Simulation summary

Q: What does Tersoff (force field) give for Ge₅Si₃ [P3m1, No. 156] (-3.6% [0001] uniaxial strain, lateral dimensions fixed) (remark: without LO-TO splitting)?
A: The top optical phonon is 522 cm-1.

Q: What does PET-OMat-S (machine-learned potential) give for Mn₃PtNi₈ [P4/mmm, No. 123] (remark: without LO-TO splitting)?
A: The top optical phonon is 280 cm-1.

Q: What does GGA-PBEsol give for CaMgTe₂ [P3m1, No. 156] (+2.4% biaxial strain parallel to (0001)) (remark: without LO-TO splitting)?
A: The top optical phonon is 234 cm-1.

Task: estimate the PET-MAD-S 1.6 (machine-learned potential) result for NbW₃C₂N₂ [Pmm2, No. 25] (remark: without LO-TO splitting).
Answer: top optical phonon 647 cm-1

Q: What does PET-OMat-S (machine-learned potential) give for YTiO₃ [Pm3̄m, No. 221] (remark: without LO-TO splitting)?
A: The top optical phonon is 677 cm-1.
When YTiO3 (Pnma) is measured, the highest zone-centre phonon is 650 cm⁻¹ (single crystal, 80 K, polarized Raman scattering).

Task: estimate the Stillinger-Weber (force field) result for HgZn₃S₂Se₂ [Pmm2, No. 25] (remark: without LO-TO splitting).
Answer: top optical phonon 433 cm-1

Q: What does SevenNet-0 (machine-learned potential) give for RbAuC₂N₂ [R3̄, No. 148] (remark: without LO-TO splitting)?
A: The top optical phonon is 2147 cm-1.

Q: What does PBEsol+D3(BJ) give for MgCdHgSe₃ [P3m1, No. 156] (remark: without LO-TO splitting)?
A: The top optical phonon is 292 cm-1.

Task: estimate the PET-MAD-S 1.6+D3(BJ) (machine-learned potential) result for Sb2S3 [R-3m] (remark: without LO-TO splitting).
Answer: top optical phonon 293 cm-1

Q: What does GGA-PBE give for tin diselenide [P4₂/mnm, No. 136] (remark: without LO-TO splitting)?
A: The top optical phonon is 192 cm-1.

Task: estimate the SevenNet-0 (machine-learned potential) result for Nb2SC [Imm2] (remark: without LO-TO splitting).
Answer: top optical phonon 489 cm-1

Q: What does PBE+D3(BJ) give for 1T-hafnium diselenide [P3̄m1, No. 164] (+1.6% biaxial strain parallel to (0001)) (remark: without LO-TO splitting)?
A: The top optical phonon is 211 cm-1.

Q: What does SevenNet-0 (machine-learned potential) give for NaSc2LiO4 [C2/m] (remark: without LO-TO splitting)?
A: The top optical phonon is 535 cm-1.

Q: What does MACE-MPA-0 (machine-learned potential) give for PdRh₂O₄ [Fd3̄m, No. 227] (remark: without LO-TO splitting)?
A: The top optical phonon is 454 cm-1.

Task: estimate the GGA-PBEsol result for LiCaAgAl [F4̄3m, No. 216] (remark: without LO-TO splitting).
Answer: top optical phonon 313 cm-1

Q: What does r²SCAN give for LuAuSn [F4̄3m, No. 216] (pressure: 3 GPa) (remark: without LO-TO splitting)?
A: The top optical phonon is 150 cm-1.